DFT results

BaCo2AsPO8 (R3) (under biaxial strain of -3% in the (0001) plane) was studied in GGA-PBE, where its calculated band gap equals 0.00 eV.
Within r2SCAN meta-GGA, In4AlPAs4 (Cm) is found to have a formation energy of -0.43 eV/atom.
K2TaNbO6 (Fm-3m) was studied in MS2, where its volume equals 12.9 Å³/atom.
Within GGA-PBE, TiO2-II (Pbcn) (under uniaxial strain of -2% in the [010] direction) is found to have a lattice constant a of 4.619 Å, a lattice constant b of 5.464 Å, a lattice constant c of 4.949 Å, a density of 4.247 g/cm³, a mean distance to the nearest neighbour of 1.882 Å and a shortest distance from Ti to its first shell of neighbours of 1.882 Å. When TiO2 (Pbcn) is measured, a = 4.531, b = 5.501, c = 4.906 Å (powder, on the paper's own axes). When unstrained TiO2 (srilankite, Pbcn) is measured, the density is 4.37 g/cm³.
An isolated sheet of SnBrI was studied in HSE06@PBE, where its calculated band gap equals 2.87 eV.
BeS2 (Cccm) (under biaxial strain of +3% in the (001) plane) was studied in GGA-PBEsol, where its calculated band gap equals 1.00 eV.
An isolated sheet of MgPb2O3 (constrained to the MgSn2O3 lattice) was studied in DFT-LDA, where its calculated band gap equals 2.55 eV.
Within MACE-MPA-0 (machine-learned potential), ZrHf4N5 (I4/m) is found to have a shear modulus (Hill average) of 128.0 GPa, a Young's modulus (Hill average) of 332.4 GPa, an elastic constant C11 of 480.8 GPa, an elastic constant C12 of 184.9 GPa, an elastic constant C13 of 160.6 GPa and an elastic constant C33 of 503.4 GPa.
Within DFT-LDA, KLaO2 (R-3m) is found to have a lattice constant a of 3.663 Å, a lattice constant c of 18.14 Å, a density of 4.965 g/cm³ and a mean distance to the nearest neighbour of 2.517 Å. Measurements on it find a = 3.7, c = 18.71 Å (α-NaFeO2 type, X-ray powder diffraction) and a density of 4.68 g/cm³ (α-NaFeO2 type, powder, directly measured, not X-ray density).
Within GGA-PBE, Pb2WMoO8 (I-4) (+3% biaxial strain in the (100) plane) is found to have a lattice constant c of 12.64 Å, a density of 7.090 g/cm³, a mean distance to the nearest neighbour of 1.931 Å, a shortest distance from W to its first shell of neighbours of 1.800 Å, a longest distance from W to its first shell of neighbours of 1.817 Å and a strain normal to the (100) plane of -3.144 %. In experiments on unstrained PbMo0.5W0.5O4 (alloy, tungstenian wulfenite (chillagite), I41/a), the density is 7.5 g/cm³ (single crystal, natural mineral, specific gravity, W:Mo about 1:1).
Within SevenNet-0 (machine-learned potential), Sr2ZrNbO6 (P4/mmm) (remark: without LO-TO splitting) is found to have a highest zone-center phonon frequency of 670 cm-1.
Within GGA-PBE, HfSiO4 (Cmmm) ((100) biaxial strain, ε∥ = +2.4%, ε⊥ = 0) is found to have a mean distance to the nearest neighbour of 1.886 Å, a shortest distance from Si to its first shell of neighbours of 1.792 Å and a longest distance from Si to its first shell of neighbours of 1.937 Å.